{"formula": "tetragonal PtS", "xc": "MS2", "average volume per atom [A^3/atom]": 18.5, "measured": "volume 18.36 Å³/atom (diffraction)"}
{"formula": "orthorhombic CaCl2", "sg": "Pnnm", "xc": "B3LYP", "average volume per atom [A^3/atom]": 29.7, "measured": "volume 28.09 Å³/atom (diffraction)"}
{"formula": "Eu", "sg": "Im-3m", "xc": "BLYP", "average volume per atom [A^3/atom]": 44.3}
{"formula": "bismuthinite (Bi2S3)", "sg": "Pnma", "xc": "r2SCAN", "average volume per atom [A^3/atom]": 26.1, "measured": "volume 25.35 Å³/atom (diffraction)"}
{"formula": "γ-Ni31Si12", "xc": "r2SCAN+D3", "average volume per atom [A^3/atom]": 10.5, "measured": "volume 11.01 Å³/atom (diffraction)"}
{"formula": "HoCoO3", "sg": "Pnma", "xc": "PBE0", "average volume per atom [A^3/atom]": 10.0, "measured": "volume 10.27 Å³/atom (diffraction)"}
{"formula": "cubic CaO3Ti", "sg": "Pm-3m", "xc": "PBE0", "average volume per atom [A^3/atom]": 11.3, "measured": "CaO3Ti (Pnma): volume 11.18 Å³/atom (diffraction)"}
{"formula": "LiO8V3", "sg": "P2_1/m", "xc": "HSEsol", "average volume per atom [A^3/atom]": 11.0, "measured": "volume 11.48 Å³/atom (diffraction)"}
{"formula": "Ba3V2O8", "sg": "R-3m", "xc": "BLYP", "average volume per atom [A^3/atom]": 17.0, "measured": "volume 15.88 Å³/atom (diffraction)"}
{"formula": "Ge2MnNa2Se6", "sg": "I4/mcm", "xc": "r2SCAN0", "average volume per atom [A^3/atom]": 27.6, "measured": "volume 26.19 Å³/atom (153 K, diffraction)"}
{"formula": "zircon-type ErO4V", "xc": "vdW-DF2", "average volume per atom [A^3/atom]": 13.9, "measured": "volume 13.17 Å³/atom (diffraction)"}
{"formula": "foordite Nb2O6Sn", "xc": "SCAN", "average volume per atom [A^3/atom]": 13.0, "measured": "volume 12.87 Å³/atom (diffraction)"}